## tetragonal CaNi2In2 (space group I4/mmm, no. 139), Ca_Ni^{0}, supercell of 25 atoms
DFT-PBEsol results
density of states within about 0.4 eV of the Fermi level: 0.629 states/eV per atom

## orthorhombic Sb4SeTe5 (space group Imm2, no. 44), Te_Sb^{0} (site 4 of 4), supercell of 30 atoms
DFT-r2SCAN results
remark: doubtful: the cells may differ in a second way, such as a distortion that only some of them made, so their differences needn't come from the stated change
density of states within about 0.4 eV of the Fermi level: 0.495 states/eV per atom

## trigonal Hf3Ti2W3C4 (space group P3m1, no. 156), Vac_Hf^{0} (site 2 of 3), supercell of 48 atoms
r²SCAN+SOC results
remark: doubtful: the cells may differ in a second way, such as a distortion that only some of them made, so their differences needn't come from the stated change
density of states within about 0.4 eV of the Fermi level: 0.677 states/eV per atom

## tetragonal SrMg2Ir4Si4 (space group I-42m, no. 121), Ge_Si, 1 of 12 replaced
DFT-r2SCAN results
density of states within about 0.4 eV of the Fermi level: 0.365 states/eV per atom

## trigonal Sc3GaCN (space group P-3m1, no. 164), W_Sc (next to 3 C), 1 of 18 replaced
DFT-HSE06 results
density of states within about 0.4 eV of the Fermi level: 0.213 states/eV per atom

## D0c Pt3Al, Au_Pt (site 1 of 2), 1 of 24 replaced
r²SCAN+rVV10 results
density of states within about 0.4 eV of the Fermi level: 0.460 states/eV per atom

## monoclinic CaMg5Ga2 (space group C2/m, no. 12)
HSE03 results
density of states within about 0.4 eV of the Fermi level: 0.338 states/eV per atom

## Bi10Te3 (space group R-3m), neutral Bi vacancy (site 2 of 5), 52-atom cell
DFT (LDA) results
density of states within about 0.4 eV of the Fermi level: 0.269 states/eV per atom

## Sr2Fe3O3S2 (space group Pbam)
DFT (LDA) results
density of states within about 0.4 eV of the Fermi level: 0.626 states/eV per atom
spin polarisation near the Fermi level: -45.68 %
largest spin moment on one atom: 3.141 μB
experiment: ordered moment 3.75 μB (for Fe, 2 K, neutron powder diffraction)

## orthorhombic V13W3 (space group Amm2, no. 38)
DFT-r2SCAN results
density of states within about 0.4 eV of the Fermi level: 1.373 states/eV per atom

## rhombohedral Ti4WAl2C3 (space group R3m, no. 160)
DFT-r2SCAN results
density of states within about 0.4 eV of the Fermi level: 0.331 states/eV per atom

## tetragonal ZrTaV2Ge2 (space group P4mm, no. 99), Va_Ge^{0} (next to 4 Ta, 4 V and 1 Zr), supercell of 24 atoms
DFT-HSE06 results
density of states within about 0.4 eV of the Fermi level: 0.423 states/eV per atom

## NpOSe (space group P4/nmm)
DFT-PBEsol results
remark: doubtful
density of states within about 0.4 eV of the Fermi level: 1.680 states/eV per atom
spin polarisation near the Fermi level: 98.31 %

## tetragonal Sc2CoNiGa10 (space group P4/mmm, no. 123), Sc_Ga^{0} (next to 2 Co, 7 Ga and 2 Sc), supercell of 28 atoms
r²SCAN+SOC results
density of states within about 0.4 eV of the Fermi level: 0.334 states/eV per atom

## trigonal Hf4ZrSe8Te2 (space group P3m1, no. 156), Vac_Se^{0} (site 5 of 8), supercell of 45 atoms
r²SCAN+D3(BJ) results
density of states within about 0.4 eV of the Fermi level: 0.275 states/eV per atom

## monoclinic La2Zn5Sn (space group P2_1/m, no. 11), Y_La (15-fold site), 1 of 8 replaced
optPBE-vdW results
density of states within about 0.4 eV of the Fermi level: 0.481 states/eV per atom

## tetragonal dichromium boride, F_B, 1 of 8 replaced
DFT-HSE06 results
density of states within about 0.4 eV of the Fermi level: 0.536 states/eV per atom

## Lu2SeS (space group P4/mmm)
DFT-PBEsol results
density of states within about 0.4 eV of the Fermi level: 0.403 states/eV per atom
shear modulus (Hill average): 38.79 GPa
Young's modulus (Hill average): 103.3 GPa
energy of mixing from LuS and LuSe in the Fm-3m structure: 28.91 meV/atom
Poisson's ratio (Hill average): 0.332

## W3ReS4Se4 (space group Pmm2)
DFT-HSE06 results
density of states within about 0.4 eV of the Fermi level: 0.104 states/eV per atom
spin polarisation near the Fermi level: 20.89 %
largest spin moment on one atom: 0.453 μB

## triclinic Ta2W5MoN8 (space group P1, no. 1), Cl_N (site 8 of 8), 1 of 16 replaced
r²SCAN+SOC results
remark: doubtful: the cells may differ in a second way, such as a distortion that only some of them made, so their differences needn't come from the stated change
density of states within about 0.4 eV of the Fermi level: 0.352 states/eV per atom

## SrMgTiPt2 (space group I-4m2), Cd substituting for Mg, 1 in 5
r²SCAN+D3(BJ)-ATM results
density of states within about 0.4 eV of the Fermi level: 0.835 states/eV per atom

## Si11C (space group P-4m2), neutral C vacancy, 48-atom cell
DFT-HSE06 results
density of states within about 0.4 eV of the Fermi level: 0.036 states/eV per atom

## orthorhombic In4N3As (space group Pmm2, no. 25)
DFT-r2SCAN results
density of states within about 0.4 eV of the Fermi level: 0.067 states/eV per atom

## PtCu3 (space group Pm-3m), Lu substituting for Pt, 1 in 8
vdW-DF2 results
density of states within about 0.4 eV of the Fermi level: 0.368 states/eV per atom

## hexagonal MgY2N (space group P6_3/mmc, no. 194), Y_Mg^{0}, supercell of 32 atoms
DFT-PBEsol results
density of states within about 0.4 eV of the Fermi level: 0.875 states/eV per atom

## rhombohedral Zr4TiC5 (space group R-3m, no. 166), N_i^{0}, supercell of 30 atoms
DFT-PBEsol results
density of states within about 0.4 eV of the Fermi level: 0.185 states/eV per atom

## V5S8 (space group C2/m), Mn substituting for V (site 3 of 3), 1 in 10
DFT-PBEsol results
remark: doubtful: the cells may be in different spin or electronic states, so their differences needn't come from the stated change
density of states within about 0.4 eV of the Fermi level: 0.642 states/eV per atom

## monoclinic CaSc4Se5 (space group C2/m, no. 12)
DFT-HSE06 results
density of states within about 0.4 eV of the Fermi level: 0.335 states/eV per atom

## rhombohedral La3BiO (space group R-3m, no. 166), W_Bi, 1 of 7 replaced
DFT-HSE06 results
density of states within about 0.4 eV of the Fermi level: 0.715 states/eV per atom

## Y4Ru4Ga (space group C2/m)
DFT-HSE06 results
density of states within about 0.4 eV of the Fermi level: 0.547 states/eV per atom

## hexagonal Ta5Si3N (space group P6_3/mcm, no. 193), vanadium incorporated on the Ta sublattice (17-fold site), with 10% vanadium
optB88-vdW results
density of states within about 0.4 eV of the Fermi level: 0.425 states/eV per atom

## rhombohedral SrCaNiZn (space group R3m, no. 160), Zn_Ni^{0}, supercell of 28 atoms
vdW-DF2 results
density of states within about 0.4 eV of the Fermi level: 0.713 states/eV per atom